Simulation summary

* Ca6Mn2Sn7 (C2/m, No. 12): DFT-PBE net magnetic moment μ 0.51 μB/atom
* MnFeNi2 (Pmmm, No. 47): DFT-PBEsol (remark: not the ground state) net magnetic moment μ 1.21 μB/atom
* MnP2GeTe6, sheet: DFT-PBEsol net magnetic moment μ 0.11 μB/atom
* Fe4N (tetrairon nitride) (Pm-3m, No. 221), +1% uniaxial strain along [001]: DFT-PBE net magnetic moment μ 2.04 μB/atom; vs experimental value: unstrained Fe4N (Pm-3m): saturation moment per atom 1.772 μB (powder, magnetization)
* MoReS3Se (P3m1): DFT (LDA) net magnetic moment μ 0.00 μB/atom
* Zr2VRu3Si3 (Amm2): DFT (LDA) net magnetic moment μ 0.06 μB/atom
* CaMn2Sb2 (P-3m1), at 6 GPa: DFT-PBE net magnetic moment μ 0.00 μB/atom
* KV6Au4 (Fddd): DFT-PBE net magnetic moment μ 0.00 μB/atom
* NbRuCo3Cu3 (P-4m2, No. 115): DFT-PBEsol net magnetic moment μ 0.45 μB/atom
* TaVSe5 (I4mm, No. 107): DFT-HSE06 net magnetic moment μ 0.15 μB/atom
* Zr3Mn8Si (P3m1, No. 156): DFT-PBEsol net magnetic moment μ 0.04 μB/atom
* β-cobalt: DFT-PBE net magnetic moment μ 1.63 μB/atom; vs experimental value: saturation moment per atom 1.7 μB (fcc, approximate value)
* Ni9Pt2Pd (P4/mmm, No. 123): revTPSS net magnetic moment μ 0.61 μB/atom
* TiCr2MoN4 (Pmm2, No. 25): DFT-r2SCAN net magnetic moment μ 0.12 μB/atom
* MnV3O6F2 (Amm2, No. 38): PBE+U net magnetic moment μ 0.67 μB/atom
* Mo3VTe8 (P-6m2, No. 187): DFT-PBE net magnetic moment μ 0.08 μB/atom